According to hybrid DFT (HSE06), monoclinic Mg3ZnO4 (C2/m) (at 3 GPa) has a calculated smallest direct gap of 5.775 eV. At the MGGAC level, CaO shows a calculated smallest direct gap of 4.865 eV. In the lab, it shows a smallest direct gap of 6.88 eV (NaCl structure, 2 K, at X). According to DD-r²SCANH, monoclinic VF5 (Cc) has a calculated smallest direct gap of 8.418 eV. According to evGW0@r²SCAN, tetragonal AgCuGa2Se4 (I-42m) has a calculated smallest direct gap of 0.561 eV. At the hybrid DFT (HSE06) level, triclinic TlTeH (P-1) (+0.8% biaxial strain in the (100) plane) shows a calculated smallest direct gap of 0.752 eV. According to hybrid DFT (HSE06), monoclinic Mg3Te2S (Cc) (at 0.5 GPa) has a calculated smallest direct gap of 3.216 eV. At the PBEsol+D3(BJ) level, orthorhombic Ga5P4As (Imm2) shows a calculated smallest direct gap of 1.409 eV. In the lab, GaP0.8As0.2 (alloy, F-43m) shows a smallest direct gap of 2.44 eV (polycrystal, 1e+17 carriers per cm³, 300 K, electroreflectance). According to HSE06+D3(BJ), Ga2SeS (R3m) (+1% biaxial strain in the (0001) plane) has a calculated smallest direct gap of 1.997 eV. According to HISS, Cu2CdGeS2Te2 (Fmm2) has a calculated smallest direct gap of 1.279 eV. At the hybrid DFT (HSE06) level, cubic Mg2HfO4 (Fd-3m) (at 8 GPa) shows a calculated smallest direct gap of 6.579 eV. At the DD-RSH-CAM level, orthorhombic RbLiBr2 (Immm) (at 1.5 GPa) shows a calculated smallest direct gap of 7.394 eV. According to N12, LiNbOsSi (F-43m) has a calculated smallest direct gap of 1.490 eV. At the hybrid DFT (HSE06) level, CaIn2Se4 (I422) shows a calculated smallest direct gap of 2.553 eV. According to r²SCAN+D3(BJ), orthorhombic Ca2MgBiAs (Cmc21) has a calculated smallest direct gap of 1.227 eV. According to PBEsol+D3, monoclinic SeS2 (C2) (+1.5% uniaxial strain along [010]) has a calculated smallest direct gap of 1.738 eV. According to rev-vdW-DF2, orthorhombic Ca3SnS4 (Pmmm) (on the lattice of Ca3GeS4) has a calculated smallest direct gap of 0.293 eV. According to DFT (r2SCAN), CuAu-ordered GaAlN2 (P-4m2) (at 16 GPa) has a calculated smallest direct gap of 3.891 eV. At the hybrid DFT (HSE06) level, tetragonal KNa2CuO2 (I4/mmm) shows a calculated smallest direct gap of 3.845 eV. At the hybrid DFT (HSE06) level, YAlO3 (R32) shows a calculated smallest direct gap of 5.961 eV. At the r²SCAN+rVV10 level, monoclinic BaPbO3 (C2/m) (on the lattice of SrPbO3) shows a calculated smallest direct gap of 1.771 eV. At the HSEsol level, trigonal ZnS (P3m1) (-1% biaxial strain in the (11-20) plane) shows a calculated smallest direct gap of 3.273 eV. Measurements on unstrained ZnS (zinc-blende, F-43m) find a band gap of 3.67 eV (298 K, direct, optical absorption). According to DD-r²SCANH+SOC, trigonal K6O2Te (P-31m) has a calculated smallest direct gap of 3.392 eV. According to hybrid DFT (HSE06), Sn2GeSTe2 (P3m1) (at 4 GPa) has a calculated smallest direct gap of 0.290 eV. At the HSE12 level, rhombohedral InAl3BN5 (R3m) shows a calculated smallest direct gap of 2.812 eV. According to PBEsol+D3(BJ), zinc-blende BP (F-43m) (-1.2% biaxial strain in the (111) plane) has a calculated smallest direct gap of 3.221 eV. In experiments on BP (F-43m), the smallest direct gap is 4.25 eV (film, photo- and electroreflectance). According to HISS, chalcopyrite BeGeAs2 has a calculated smallest direct gap of 1.982 eV. According to GLLB-SC, tetragonal Cu2ZnZrSe4 (I-42m) (+4.5% shear strain between [001] and [100]) has a calculated smallest direct gap of 1.971 eV. At the mTASK level, Mg5ZnO6 (P4/mmm) shows a calculated smallest direct gap of 5.755 eV. According to MN15, tetragonal ZrOTe (P4/nmm) has a calculated smallest direct gap of 3.100 eV. At the hybrid DFT (HSE06) level, Ba2SnI6 (C2/m) (on the lattice of Sr2SnI6) shows a calculated smallest direct gap of 3.153 eV. At the DFT-LDA level, tetragonal Sr4Sb2O (I4mm) (-1.2% biaxial strain in the (001) plane) shows a calculated smallest direct gap of 0.999 eV. At the hybrid DFT (HSE06) level, cubic TiAuAl (F-43m) shows a calculated smallest direct gap of 1.274 eV.